| crystal | symmetry | case | functional | remark | result | measured |
|---|---|---|---|---|---|---|
| delta-LiAlO2 | - | Hg substituting for Al, 1 in 10 | BEEF-vdW | - | computed width of the largest electronic gap close to EF 3.569 eV; computed E_LUMO − E_HOMO 0.313 eV | - |
| Au1 Cu1 In2 Te4 | I-42m | - | HSE06 hybrid DFT | - | computed width of the largest electronic gap close to EF 0.470 eV; computed E_LUMO − E_HOMO 0.470 eV | - |
| O11 Sr4 Zr4 | P1 | Y substituting for Zr (site 4 of 4), 1 in 8 | HSE06 hybrid DFT | doubtful: a hybrid seldom loses a moment, so this one has probably kept a false state from its start | computed width of the largest electronic gap close to EF 3.116 eV; computed E_LUMO − E_HOMO 0.000 eV; net spin magnetic moment per cell 0.000 μB; largest local spin magnetic moment μ_spin 0.000 μB | - |
| Cd5 S3 Se5 Zn3 | P3m1 | - | PBE0 | - | computed width of the largest electronic gap close to EF 2.182 eV; computed E_LUMO − E_HOMO 2.182 eV | - |
| Ag2 Cd1 Ge1 S4 | Pna2_1 | Ga substituting for Cd, 1 in 4 | HSE06 hybrid DFT | - | computed width of the largest electronic gap close to EF 1.507 eV; computed E_LUMO − E_HOMO 0.000 eV | undoped Ag2 Cd1 Ge1 S4 (Pna21): band gap 2.32 eV (UV/vis/NIR diffuse reflectance) |
| CaGaAlS4 | Cmcm | - | HSE06 hybrid DFT | - | computed width of the largest electronic gap close to EF 2.738 eV; computed E_LUMO − E_HOMO 2.738 eV | - |
| spinel ZnGa2O4 | Fd-3m | Se substituting for Zn, 25% Se | HISS+SOC | - | computed width of the largest electronic gap close to EF 2.995 eV; computed E_LUMO − E_HOMO 2.995 eV | - |
| Fe1 H2 O5 P1 | C2/c | - | B3LYP | not the ground state | computed width of the largest electronic gap close to EF 3.037 eV; computed E_LUMO − E_HOMO 3.037 eV; largest local spin magnetic moment μ_spin 4.114 μB | - |
| BaCaCdSb2 | Cmc21 | - | MVS | - | computed width of the largest electronic gap close to EF 0.930 eV; computed E_LUMO − E_HOMO 0.930 eV | - |
| Cd1 Mg2 O8 Zn5 | P3m1 | neutral Zn vacancy (site 1 of 5), 64-atom cell | HSE06 hybrid DFT | - | computed width of the largest electronic gap close to EF 0.774 eV; computed E_LUMO − E_HOMO 0.554 eV; net spin magnetic moment per cell 2 μB; largest local spin magnetic moment μ_spin 0.595 μB | - |
| ordered Ge0.625Si0.375 | Pm | neutral Si-on-Ge antisite (site 5 of 5), 32-atom cell | evGW@r2SCAN | - | computed width of the largest electronic gap close to EF 0.638 eV; computed E_LUMO − E_HOMO 0.638 eV | - |
| Mg3HgS4 | Cmmm | As substituting for S (next to 2 Hg and 4 Mg), 1 in 16 | HSE06 hybrid DFT | doubtful | computed width of the largest electronic gap close to EF 0.568 eV; net spin magnetic moment per cell 0.500 μB; largest local spin magnetic moment μ_spin 0.150 μB | - |
| Cu1 In2 Li1 Se4 | I-42m | neutral In vacancy, 32-atom cell | PBEsol+D3 | - | computed width of the largest electronic gap close to EF 0.458 eV; computed E_LUMO − E_HOMO 0.000 eV | undoped Cu1 In2 Li1 Se4 (alloy, I-42d): band gap 1.5 eV |
| In5Al2As4Sb3 | Cm | neutral As-on-Sb antisite (next to 4 In), 28-atom cell | evGW0@r2SCAN | - | computed width of the largest electronic gap close to EF 0.420 eV; computed E_LUMO − E_HOMO 0.420 eV | - |
| Mg1 O2 | Pa-3 | - | WC | - | computed width of the largest electronic gap close to EF 3.880 eV; computed E_LUMO − E_HOMO 3.880 eV | Mg1 O2 (Pa-3): optical gap 4.41 eV (nanostructure, UV-Vis absorption) |
| Ge1 N2 Zn1 | R3m | neutral Ge vacancy, 28-atom cell | DFT (PBEsol) | doubtful: the moment doesn't fit the electron count, so bands are partly filled on this k-mesh | computed width of the largest electronic gap close to EF 0.435 eV; computed E_LUMO − E_HOMO 0.000 eV | undoped Ge1 N2 Zn1 (beta-NaFeO2-type orthorhombic, Pna21): band gap 3.4 eV (powder, UV-vis diffuse reflectance) |